First-principles data

compound & symmetry & system & method & remark & result & observed \\
\hline
Lu$_{2}$PtC (lutetium platinum carbide) & No. 166 & - & r2SCAN+rVV10 & - & shear elastic modulus 64 GPa; elastic modulus (E) 165 GPa & - \\
(01-13) SrCaMn$_{2}$Bi$_{2}$H$_{2}$ surface & No. 156 & - & DFT (r2SCAN) & may be polar & specific surface energy 0.59 J m-2 & - \\
V2Mn5Co2Ga3 & Immm & - & DFT (r2SCAN) & - & formation enthalpy -0.26 eV atom⁻¹ & - \\
Pb$_{3}$Hf$_{2}$S$_{7}$ (lead hafnium sulfide) & No. 36 & (100) surface & r2SCAN+rVV10 & - & ionization energy 5.46 eV & - \\
GeMoN$_{2}$S & No. 156 & - & hybrid DFT (HSE06) & - & atomic volume 14.7 Å3/atom & - \\
Ag$_{4}$Mn$_{3}$O$_{8}$ (silver manganese oxide) & No. 92 & temperature: 300 & Boltzmann equation in PBEsol & without scattering by spins & average phonon thermal conductivity at room temperature from Boltzmann transport with the PBEsol functional 0.88 W/mK; lattice thermal conductivity along the least conductive direction at room temperature (BTE, PBEsol) 0.85 W/mK; κ$_{L}$,max/κ$_{L}$,min at room temperature from the PBEsol phonon BTE 1.06 & - \\
Ta$_{4}$NbRe$_{3}$ intermetallic & No. 123 & - & DFT (PBEsol) & - & electrical resistivity due to phonon scattering at room temperature along the least resistive direction, with spin-orbit interaction 4.53 uOhm cm; anisotropy of the resistivity tensor (largest/smallest eigenvalue) with spin-orbit effects 1.80; phonon contribution to the resistivity at 77 K (Ziman formula, spin-orbit effects included) 0.74 uOhm cm; phonon-limited temperature coefficient of resistivity α (300 K, SOC included) 0.367 % per K; τ$_{Drude}$ (300 K, SOC) 32.9 fs; ħω_p (PBEsol+SOC) 5.28 eV & - \\
Nb2Si3As & P4/nmm & - & DFT (r2SCAN) & - & atomic volume 15.9 Å3/atom & - \\
rambergite (MnS) & - & - & r2SCAN+rVV10 & - & atomic volume 21.1 Å3/atom & MnS (F-43m): volume 21.95 Å³/atom (diffraction) \\
BiAsO$_{3}$ & No. 14 & - & a fit to the RPA's screening (on r2SCAN's bands) & - & screening parameter μ 1.32 Å⁻¹ & - \\
ZnBe$_{2}$N$_{2}$ (zinc beryllium nitride) & No. 36 & - & DFT (r2SCAN) & - & B$_{0}$ 81 GPa & - \\
RuVO$_{4}$ (ruthenium vanadium oxide) & No. 7 & - & DFT (r2SCAN) & - & D$_{calc}$ 5.95 g cm⁻³; atomization energy per atom 5.65 eV atom⁻¹; DOS at the Fermi level 0.126 per eV per atom & - \\